## InAl3As4 in R3m, #160
PET-OMAD-S (machine-learned potential) results
elastic modulus C44: 27.74 GPa
Poisson's ratio (Hill): 0.286
hardness (Vickers, empirical estimate): 4.787 GPa
aggregate compressional wave velocity VP: 4.982 km/s
transverse acoustic velocity vT in polycrystalline form: 2.729 km/s
elastic Debye temperature θD: 313.4 K

## CaMgSi2O6 in R-3, #148
PET-OMAD-S (machine-learned potential) results
elastic modulus C44: 48.87 GPa
Poisson's ratio (Hill): 0.237
aggregate compressional wave velocity VP: 8.921 km/s
transverse acoustic velocity vT in polycrystalline form: 5.235 km/s
elastic Debye temperature θD: 773.5 K
measured: CaMgSi2O6 (C2/c): Debye temperature 668 K (single crystal, from elastic constants, mean sound speed from measured single-crystal elastic constants); CaMgSi2O6 (diopside, C2/c): Poisson's ratio 0.26, longitudinal speed of sound 7.7 km/s, transverse speed of sound 4390 m/s, or 4.39 km/s (isotropic average, natural mineral)

## delafossite CuInO2 in R-3m, at 6 GPa
PET-OMAD-S (machine-learned potential) results
elastic modulus C44: 8.66 GPa
Poisson's ratio (Hill): 0.415

## RhCuAl2 in P4/mmm, #123
PET-OMAD-S (machine-learned potential) results
elastic modulus C44: 103.9 GPa
Poisson's ratio (Hill): 0.317
aggregate compressional wave velocity VP: 5.823 km/s
transverse acoustic velocity vT in polycrystalline form: 3.015 km/s
elastic Debye temperature θD: 427.5 K

## TiRhCoAl in P4mm, #99
PET-OMat-S (machine-learned potential) results
elastic modulus C44: 85.44 GPa
Poisson's ratio (Hill): 0.325
aggregate compressional wave velocity VP: 5.991 km/s
transverse acoustic velocity vT in polycrystalline form: 3.052 km/s
elastic Debye temperature θD: 428.1 K

## TiNbMoRh in F-43m, #216
r2SCAN meta-GGA results
elastic modulus C44: 73.36 GPa
orientationally averaged unscreened plasma frequency: 4.020 eV
ρ0λ averaged over transport directions: 15.11 10⁻¹⁶ Ω m²
Poisson's ratio (Hill): 0.309
aggregate compressional wave velocity VP: 6.159 km/s
transverse acoustic velocity vT in polycrystalline form: 3.235 km/s

## Pt in Fm-3m, #225
r2SCAN meta-GGA results
elastic modulus C44: 61.32 GPa
orientationally averaged unscreened plasma frequency: 8.893 eV
ρ0λ averaged over transport directions: 3.582 10⁻¹⁶ Ω m²
Poisson's ratio (Hill): 0.407
aggregate compressional wave velocity VP: 4.035 km/s
transverse acoustic velocity vT in polycrystalline form: 1.598 km/s
measured: C44 76.5 GPa (single crystal, 300 K), plasma energy 5.1 eV, Poisson's ratio 0.38 (fcc, commercial purity), longitudinal speed of sound 3.96 km/s (polycrystal, 293 K), transverse speed of sound 1.67 km/s (298 K)

## chalcopyrite LiGaTe2 in I-42d, at 1 GPa
PET-OMAD-S (machine-learned potential) results
elastic modulus C44: 18.58 GPa
Poisson's ratio (Hill): 0.328
aggregate compressional wave velocity VP: 3.240 km/s
transverse acoustic velocity vT in polycrystalline form: 1.641 km/s
elastic Debye temperature θD: 179.6 K

## TiMoSiC in P6_3mc, #186
MACE-MPA-0 (machine-learned potential) results
elastic modulus C44: 108.2 GPa
Poisson's ratio (Hill): 0.258
aggregate compressional wave velocity VP: 7.007 km/s
transverse acoustic velocity vT in polycrystalline form: 4.000 km/s
elastic Debye temperature θD: 566.1 K

## RuWMo2 in Fm-3m, #225
DFT (PBEsol) results
elastic modulus C44: 116.1 GPa
orientationally averaged unscreened plasma frequency: 7.400 eV
ρ0λ averaged over transport directions: 4.888 10⁻¹⁶ Ω m²
Poisson's ratio (Hill): 0.356
aggregate compressional wave velocity VP: 5.662 km/s
transverse acoustic velocity vT in polycrystalline form: 2.679 km/s

## bromellite (BeO), under 3 GPa
PET-OMAD-S (machine-learned potential) results
elastic modulus C44: 124.2 GPa
Poisson's ratio (Hill): 0.230
aggregate compressional wave velocity VP: 11.69 km/s
transverse acoustic velocity vT in polycrystalline form: 6.927 km/s
elastic Debye temperature θD: 1207 K
measured: BeO (P63mc) at ambient pressure: Poisson's ratio 0.25 (ceramic), longitudinal speed of sound 11720 m/s (ceramic, 99.5% pure, density 2.86 g/cm3, acoustic microscopy pulse echo), transverse speed of sound 7.03 km/s (ceramic, sample density 2.84 g/cm3, not fully dense), Debye temperature 1173 K; BeO (bromellite, P63mc) at ambient pressure: C44 153 GPa (298 K)

## Ti2HfC2N in I4mm
PET-OMat-S (machine-learned potential) results
elastic modulus C44: 164.4 GPa
Poisson's ratio (Hill): 0.210
aggregate compressional wave velocity VP: 7.744 km/s
transverse acoustic velocity vT in polycrystalline form: 4.693 km/s
elastic Debye temperature θD: 697.0 K

## bcc Cr
DFT (PBE) results
elastic modulus C44: 99.97 GPa
Poisson's ratio (Hill): 0.292
aggregate compressional wave velocity VP: 7.549 km/s
transverse acoustic velocity vT in polycrystalline form: 4.094 km/s
elastic Debye temperature θD: 601.7 K
measured: C44 100 GPa (bcc), Poisson's ratio 0.21 (isotropic), longitudinal speed of sound 6.608 km/s (polycrystal, 293 K), transverse speed of sound 4.03 km/s (polycrystal, 293 K), Debye temperature 630 K (low-temperature value)

## Al2NP in R3m, #160
vdW-DF-C09 results
elastic modulus C44: 49.44 GPa
Poisson's ratio (Hill): 0.287
hardness (Vickers, empirical estimate): 8.312 GPa
aggregate compressional wave velocity VP: 8.280 km/s
transverse acoustic velocity vT in polycrystalline form: 4.527 km/s
elastic Debye temperature θD: 605.5 K

## γ-CuTi-type TiAg
DFT (PBEsol) results
elastic modulus C44: 66.46 GPa
Poisson's ratio (Hill): 0.328
aggregate compressional wave velocity VP: 4.884 km/s
transverse acoustic velocity vT in polycrystalline form: 2.471 km/s
elastic Debye temperature θD: 323.4 K

## B2 RuAl in Pm-3m, #221
DFT-LDA results
elastic modulus C44: 140.5 GPa
Poisson's ratio (Hill): 0.281
aggregate compressional wave velocity VP: 6.933 km/s
transverse acoustic velocity vT in polycrystalline form: 3.825 km/s
elastic Debye temperature θD: 540.0 K
measured: Poisson's ratio 0.28 (polycrystal, experimental column of Table 8)

## zinc blende ZnS in F-43m, #216
DFT (PBE) results
elastic modulus C44: 46.03 GPa
Poisson's ratio (Hill): 0.298
aggregate compressional wave velocity VP: 5.345 km/s
transverse acoustic velocity vT in polycrystalline form: 2.866 km/s
elastic Debye temperature θD: 350.7 K
measured: C44 46.1 GPa (at room temperature, on a single crystal), Poisson's ratio 0.318 (isotropic average of measured elastic constants), longitudinal speed of sound 5.36 km/s (sphalerite), transverse speed of sound 2.56 km/s (sphalerite), Debye temperature 330 K (cubic)

## NaYO2 in R-3m
PET-OMAD-S (machine-learned potential) results
elastic modulus C44: 26.57 GPa
Poisson's ratio (Hill): 0.263
aggregate compressional wave velocity VP: 5.840 km/s
transverse acoustic velocity vT in polycrystalline form: 3.314 km/s
elastic Debye temperature θD: 458.5 K

## AlPSe4 in I-4, #82
PET-OMat-S (machine-learned potential) results
elastic modulus C44: 15.28 GPa
Poisson's ratio (Hill): 0.239
aggregate compressional wave velocity VP: 2.763 km/s
transverse acoustic velocity vT in polycrystalline form: 1.617 km/s
elastic Debye temperature θD: 175.9 K

## PdPtGe in I-4m2
PET-OMat-S (machine-learned potential) results
elastic modulus C44: 44.88 GPa
Poisson's ratio (Hill): 0.385
aggregate compressional wave velocity VP: 4.121 km/s
transverse acoustic velocity vT in polycrystalline form: 1.785 km/s
elastic Debye temperature θD: 233.4 K

## TaTi2C2N in P-3m1, #164
PET-OMat-S (machine-learned potential) results
elastic modulus C44: 180.8 GPa
Poisson's ratio (Hill): 0.241
aggregate compressional wave velocity VP: 7.608 km/s
transverse acoustic velocity vT in polycrystalline form: 4.442 km/s
elastic Debye temperature θD: 672.3 K

## fluorite-type PtGa2 in Fm-3m
DFT (PBE) results
elastic modulus C44: 26.88 GPa
Poisson's ratio (Hill): 0.407
aggregate compressional wave velocity VP: 3.672 km/s
transverse acoustic velocity vT in polycrystalline form: 1.453 km/s
elastic Debye temperature θD: 186.8 K

## TaMo3N4 in P-6m2
MACE-MPA-0 (machine-learned potential) results
elastic modulus C44: 160.7 GPa
Poisson's ratio (Hill): 0.300
aggregate compressional wave velocity VP: 7.733 km/s
transverse acoustic velocity vT in polycrystalline form: 4.137 km/s
elastic Debye temperature θD: 632.5 K

## YRu3B2 in P6/mmm, #191
PET-OMAD-S (machine-learned potential) results
elastic modulus C44: 110.7 GPa
Poisson's ratio (Hill): 0.311
aggregate compressional wave velocity VP: 6.314 km/s
transverse acoustic velocity vT in polycrystalline form: 3.304 km/s
elastic Debye temperature θD: 469.9 K
measured: Debye temperature 420 K (polycrystal, calorimetric, low-temperature heat capacity)

## CdPt in P-6m2
PET-OMAD-S (machine-learned potential) results
elastic modulus C44: 49.36 GPa
Poisson's ratio (Hill): 0.362
aggregate compressional wave velocity VP: 3.789 km/s
transverse acoustic velocity vT in polycrystalline form: 1.760 km/s
elastic Debye temperature θD: 230.4 K

## AgBiTe2 in R-3m, #166
PET-OMAD-S (machine-learned potential) results
elastic modulus C44: 26.49 GPa
Poisson's ratio (Hill): 0.339
aggregate compressional wave velocity VP: 2.973 km/s
transverse acoustic velocity vT in polycrystalline form: 1.467 km/s
elastic Debye temperature θD: 161.2 K

## CdZnSe2 in R3m, #160
PET-OMAD-S (machine-learned potential) results
elastic modulus C44: 18.29 GPa
Poisson's ratio (Hill): 0.333
aggregate compressional wave velocity VP: 3.872 km/s
transverse acoustic velocity vT in polycrystalline form: 1.939 km/s
elastic Debye temperature θD: 220.9 K

## LiIrIn2 in Fm-3m, #225
DFT (PBEsol) results
elastic modulus C44: 76.97 GPa
Poisson's ratio (Hill): 0.336
aggregate compressional wave velocity VP: 4.079 km/s
transverse acoustic velocity vT in polycrystalline form: 2.028 km/s
elastic Debye temperature θD: 264.8 K

## wurtzite InN in P6_3mc, #186, biaxially strained by +1.5% in the (0001) plane
DFT (PBEsol) results
elastic modulus C44: 50.75 GPa
E_strain: 4.942 meV/atom
⟨σ∥⟩ (tension positive): 3.622 GPa
Poisson's ratio (Hill): 0.309
aggregate compressional wave velocity VP: 5.373 km/s
transverse acoustic velocity vT in polycrystalline form: 2.822 km/s
measured: InN (P63mc): C44 55 GPa (film, grazing-incidence inelastic x-ray scattering)

## HgZnSe2 in R3m
Stillinger-Weber (force field) results
elastic modulus C44: 17.46 GPa
Poisson's ratio (Hill): 0.331
aggregate compressional wave velocity VP: 3.572 km/s
transverse acoustic velocity vT in polycrystalline form: 1.795 km/s
elastic Debye temperature θD: 204.3 K

## LiNO3 in R-3c, #167
PET-OMAD-S (machine-learned potential) results
elastic modulus C44: 21.97 GPa
largest normal-mode wavenumber at the simulation cell's Brillouin-zone center: 1384 1/cm
Poisson's ratio (Hill): 0.205
aggregate compressional wave velocity VP: 5.938 km/s
transverse acoustic velocity vT in polycrystalline form: 3.618 km/s
elastic Debye temperature θD: 562.5 K

## HfNi2Si2 in I4/mmm, #139
PET-OMAD-S (machine-learned potential) results
elastic modulus C44: 90.69 GPa
Poisson's ratio (Hill): 0.327
aggregate compressional wave velocity VP: 5.504 km/s
transverse acoustic velocity vT in polycrystalline form: 2.791 km/s
elastic Debye temperature θD: 393.6 K